Simulation summary

crystal & symmetry & functional & result & experiment \\
\hline
Hf$_2$N$_2$Se & P6$_3$/mmc & GW (G₀W₀@r2SCAN) & computed direct band gap 2.83 eV; quasiparticle renormalization factor Z at the VBM 0.78; Z(CBM) 0.81; computed band gap with SOC 1.56 eV; computed direct gap E$_g$,dir with spin-orbit coupling included 2.80 eV & - \\
hexagonal BaTiO3 & P63/mmc & hybrid DFT (HSE06) & computed direct band gap 3.32 eV; computed band gap with SOC 3.32 eV & BaTiO3 (perovskite, P4mm): band gap = 3.3 eV (approximate); BaTiO3 (tetragonal, P4mm): smallest direct gap = 3.05 eV (single crystal, 298 K, from k^2 extrapolation, optical absorption edge) \\
Rb$_3$TiBr$_7$ & Cm & r2SCAN+rVV10 & computed direct band gap 1.75 eV & - \\
RbGd$_2$CuSeS$_3$ & Cmcm & hybrid DFT (HSE06) & computed direct band gap 1.84 eV & - \\
C$_6$H$_8$ClNO & P2$_1$/c & hybrid DFT (HSE06) & computed direct band gap 4.35 eV; computed band gap with SOC 4.34 eV & - \\
Co$_3$Mn$_3$Ti$_2$O$_{16}$ & Cm & r2SCAN+U & computed direct band gap 1.59 eV & - \\
Mo2O3(PO4)2 & Pnma & hybrid DFT (HSE06) & computed direct band gap 3.18 eV; computed band gap with SOC 3.08 eV & - \\
CaMgTi$_2$O$_6$ & C2/c & hybrid DFT (HSE06) & computed direct band gap 5.47 eV; computed band gap with SOC 5.41 eV & - \\
Cu$_2$Ge$_3$O$_8$ & C2/m & r2SCAN+U & computed direct band gap 2.09 eV & - \\
RbUCl$_4$ & C2/c & hybrid DFT (HSE06) & computed direct band gap 0.89 eV & - \\
Nb$_3$TeI$_7$ & P6$_3$mc & hybrid DFT (HSE06) & computed direct band gap 1.23 eV; computed band gap with SOC 1.12 eV; computed direct gap E$_g$,dir with spin-orbit coupling included 1.12 eV & - \\
Rb$_2$WF$_6$ & P$\bar{3}$m1 & hybrid DFT (HSE06) & computed direct band gap 2.04 eV & - \\
AlAsO$_4$ & Cmcm & DFT (r2SCAN) & computed direct band gap 3.85 eV & - \\
Cu$_3$TaS$_4$ & Pmn2$_1$ & hybrid DFT (HSE06) & computed direct band gap 1.92 eV; computed band gap with SOC 1.79 eV; computed direct gap E$_g$,dir with spin-orbit coupling included 1.87 eV & Cu3TaS4 (P-43m): band gap = 2.83 eV (powder, optical spectroscopy) \\
Cs$_2$Ce(PO$_4$)$_2$ & P$\bar{3}$m1 & hybrid DFT (HSE06) & computed direct band gap 3.20 eV; computed band gap with SOC 3.11 eV & - \\
SbPF6 & Pm & hybrid DFT (HSE06) & computed direct band gap 6.30 eV; computed band gap with SOC 6.07 eV; computed direct gap E$_g$,dir with spin-orbit coupling included 6.16 eV & - \\
AgCuF$_3$ & C2/m & r2SCAN+U & computed direct band gap 1.75 eV & - \\
PaIO$_6$ & R$\bar{3}$ & hybrid DFT (HSE06) & computed direct band gap 4.30 eV; computed band gap with SOC 4.06 eV; computed direct gap E$_g$,dir with spin-orbit coupling included 4.21 eV & - \\
Fr$_5$HF$_4$ & I4/m & hybrid DFT (HSE06) & computed direct band gap 4.42 eV; computed band gap with SOC 3.82 eV; computed direct gap E$_g$,dir with spin-orbit coupling included 4.37 eV & - \\
tavorite LiFe(PO$_4$)(OH) & - & hybrid DFT (HSE06) & computed direct band gap 4.01 eV & - \\
LiTl2ScF6 & Fm-3m & hybrid DFT (HSE06) & computed direct band gap 5.52 eV; computed band gap with SOC 5.29 eV; computed direct gap E$_g$,dir with spin-orbit coupling included 5.29 eV & - \\
KInGeO$_4$ & P2$_1$/m & hybrid DFT (HSE06) & computed direct band gap 3.70 eV; computed band gap with SOC 3.70 eV & - \\
cubic Cs$_3$Sb & - & hybrid DFT (HSE06) & computed direct band gap 1.76 eV; computed band gap with SOC 1.37 eV; computed direct gap E$_g$,dir with spin-orbit coupling included 1.64 eV & band gap = 1.6 eV (DO3); Cs3Sb (alloy, Fd-3m): band gap = 1.6 eV (300 K) \\
Li$_2$Ti$_2$CoIrGe$_2$ & P$\bar{4}$m2 & DFT (r2SCAN) & computed direct band gap 1.57 eV; computed band gap with SOC 1.19 eV & - \\